{"formula": "YFe₂Si₂", "sg": "#139", "xc": "DFT (PBEsol)", "volume per atom [A^3/atom]": 14.5}
{"formula": "VGeH", "sg": "#187", "xc": "AM05", "volume per atom [A^3/atom]": 10.3}
{"formula": "NiAl3", "sg": "C2/m", "xc": "EAM (force field)", "volume per atom [A^3/atom]": 15.4}
{"formula": "Au₂AgSn₃", "sg": "#187", "xc": "DFT (PBEsol)", "volume per atom [A^3/atom]": 22.5}
{"formula": "Pb₃GeSn₂", "sg": "#156", "xc": "PET-OMat-S (machine-learned potential)", "volume per atom [A^3/atom]": 37.9}
{"formula": "AlSb", "sg": "F-43m", "measured": "volume 28.86 Å³/atom (diffraction)", "xc": "DFT (PBE)", "volume per atom [A^3/atom]": 30.1}
{"formula": "chalcopyrite cadmium tin diphosphide", "xc": "MACE-MPA-0 (machine-learned potential)", "volume per atom [A^3/atom]": 26.3}
{"formula": "elemental selenium (Se)", "sg": "#152", "measured": "volume 27.10 Å³/atom (diffraction)", "xc": "PBE+D3(BJ)", "volume per atom [A^3/atom]": 24.4}